Calculated properties

Pb$_3$SnS$_2$Se$_2$ in Cmmm, No. 65; r2SCAN meta-GGA; lattice parameter along the a axis: 8.540 angstrom; unit-cell edge length b: 12.10 angstrom; length of lattice vector c: 4.269 angstrom; density: 7.247 g/cm^3; average nearest-neighbor distance ⟨d$_{NN}$⟩: 3.004 angstrom
HfZr$_2$Ru$_3$ in P4/mmm, No. 123; r2SCAN meta-GGA; lattice parameter along the a axis: 3.250 angstrom; length of lattice vector c: 9.752 angstrom; density: 10.71 g/cm^3; average nearest-neighbor distance ⟨d$_{NN}$⟩: 2.811 angstrom
BaY$_2$O$_4$ in Fd$\bar{3}$m, No. 227; DFT-LDA; volume: 17 Å³ per atom
ordered In$_{0.75}$Al$_{0.25}$N in Pm, No. 6; DFT (PBEsol) (remark: without LO-TO splitting); ω$_{max}$(Γ): 660 cm^-1
Cs$_2$AgBiCl$_6$ double perovskite, -2.4% biaxial strain in the (001) plane, other dimensions held; r2SCAN+D3(BJ)-ATM; static relative permittivity: 10
Ba$_2$Br$_5$ in Ibam, No. 72, -0.75% biaxial strain in the (001) plane; r2SCAN meta-GGA; volume: 33 Å³ per atom
CoPtSi$_4$ in P4/mmm, No. 123; HSE06 hybrid DFT; theoretical band gap: 0.0 eV
half-Heusler LuNiSb in F$\bar{4}$3m, No. 216, at 4 GPa; DFT (PBEsol); volume: 19 Å³ per atom; vs measured: LuNiSb (F-43m) at ambient pressure: volume 20.04 Å³/atom (diffraction)
Ba$_4$AgAu$_3$As$_2$P$_2$ in Imm2, No. 44; DFT (PBEsol) (remark: doubtful: it relaxed to a cell whose proportions differ from the given one's by over 8%); formation energy referenced to the P$\bar{6}$m2 phases of Ba$_2$Ag$_2$AsP and Ba$_2$Au$_2$AsP: 2.046 meV atom⁻¹
KSnSeS$_2$ in P1, No. 1; r2SCAN meta-GGA; mean clamped-ion dielectric constant: 5.052; long-wavelength index of refraction (isotropic average): 2.248
Lu$_3$AsS$_2$ in P$\bar{3}$m1, No. 164; PET-OMat-S (machine-learned potential); ΔH$_f$: -1.8 eV atom⁻¹
GaAlBP$_3$ in Imm2, No. 44, on the lattice of GaAlBAs3; HSEsol; theoretical band gap: 1.7 eV
Nb$_2$C in P$\bar{3}$m1, No. 164; DFT-LDA; lowest Γ-point phonon frequency excluding acoustic modes (imaginary reported as negative): 154.2 cm^-1
TlPbTeCl in R3m, No. 160; vdW-DF-cx; volume: 33 Å³ per atom
Ni$_2$AuZn in C2/m, No. 12; HSE06 hybrid DFT (remark: doubtful: the cell isn't fully relaxed); magnetization M: 0.4 μB per atom
ordered Mg$_{0.5}$Zn$_{0.5}$S in I$\bar{4}$2d, No. 122; r2SCAN+D3(BJ); static relative permittivity: 7
ordered Mg$_{0.5}$Zn$_{0.5}$SiSb$_{0.5}$P$_{1.5}$ in P1, No. 1; HSE06 hybrid DFT; volume: 22 Å³ per atom
CdPbTeO$_6$ in P312, No. 149; DFT (PBEsol) (remark: doubtful); mean clamped-ion dielectric constant: 5.171; long-wavelength index of refraction (isotropic average): 2.274
Zn4SeS2Te in I-4, +1% biaxial strain in the (100) plane; DFT (PBEsol); strain energy per atom: 1.099 meV atom⁻¹; mean in-plane normal stress in the tension-positive convention: 0.795 GPa
K2CaMgAs2 in P-4m2; HISS; lowest Γ-point phonon frequency excluding acoustic modes (imaginary reported as negative): 74.14 cm^-1
MoVS$_2$Se$_2$ in P3m1, No. 156, at 4 GPa; HSE06+D3(BJ); volume: 17 Å³ per atom
AgGaS$_2$ in P3m1, No. 156; RPA@r2SCAN; ΔH$_f$: -0.6 eV atom⁻¹; vs measured: AgGaS2 (I-42d): formation enthalpy -302.8 kJ/mol, or -0.7846 eV/atom (298 K, EMF)
TlHSe in Pm; r2SCAN+rVV10; lowest Γ-point phonon frequency excluding acoustic modes (imaginary reported as negative): 46.93 cm^-1
Ru2Al3 in I4/mmm, -2% uniaxial strain along [100]; HSE06 hybrid DFT; volume: 13 Å³ per atom